ordered PbCdS₁.₅Te₀.₅ (Pm), +4.5% uniaxial strain along [010]; optB88-vdW; E(ε) − E(0): 5.545 meV per atom; uniaxial stress (+ tensile, − compressive): 1.288 GPa
C₂HgO₆Sr (R3̄); r²SCAN (remark: without LO-TO splitting); highest Γ-point phonon frequency: 1383 cm-1
ordered PdGe₀.₅Si₀.₅ (Pmc2₁); OFR2; formation energy per atom: -0.5 eV atom⁻¹
SrNbNO2 (P4mm); HSEsol; calculated minimum vertical band gap: 3.273 eV; vs measured: SrNbNO2 (perovskite, I4/mcm): band gap = 1.8 eV (powder, UV-vis diffuse reflectance spectroscopy)